Computed values

CsCl-type AgSc
functional: RPBE
volume: 20.9 Å³/atom
experiment: volume 19.86 Å³/atom (diffraction)